Compound	Symmetry	Case	Theory	Remark	Result	lab value
Ba2BN2Cl	R-3m, no. 166	-	SG4	doubtful	orientationally averaged effective hole mass (harmonic average) 2.285 m_0	-
Ga2CuAgO4	P-6m2, no. 187	-	GGA-PBEsol	-	formation energy per atom -1.37 eV/atom	-
ordered In0.25Ga0.5Al0.25Sb	P-42m, no. 111	-	r²SCAN	-	orientationally averaged effective hole mass (harmonic average) 0.090 m_0	-
SnWTa2Te8	P3m1, no. 156	-	rVV10	-	cell volume per atom 29.0 A^3/atom	-
HgAgCuSiSeTe3	P1, no. 1	at the lattice parameters of NaAgHgSiSeTe3	GGA-PBEsol	-	lowest zone-centre optic mode frequency (negative when imaginary) 28.28 cm-1	-
Ti2Li	I4/mmm	on the lattice of Ti2Ag	rVV10	-	near-Fermi-level density of states (DOS, window half-width ≈ 0.2 eV) 0.823 states/eV per atom; average electron speed at the Fermi level 2.876 10⁵ m/s	-
Sb2S2Se	R-3m, no. 166	at 1 GPa	HSE06+D3	-	computed minimum direct band gap 0.863 eV	Sb2S2Se (alloy, Pnma): band gap 1.42 eV (film, optical transmission)
NiZr2Ge	P2_1/m, no. 11	-	AM05	-	near-Fermi-level density of states (DOS, window half-width ≈ 0.2 eV) 0.973 states/eV per atom	-
Cs2TeCl4I2	I4/m	-	GGA-PBEsol	-	θ_D from the mean sound velocity 111.6 K	-
Sc3MgGa2	P4/mmm	on the lattice of Sc3ZnGa2	HSE	-	computed energy gap 0.00 eV	-
Ag2MgSiSe4	I-42m, no. 121	-	GGA-PBEsol	-	bulk modulus B_0 57 GPa	-
Ti5WC3	P3m1	-	HSE	-	formation energy per atom -0.67 eV/atom	-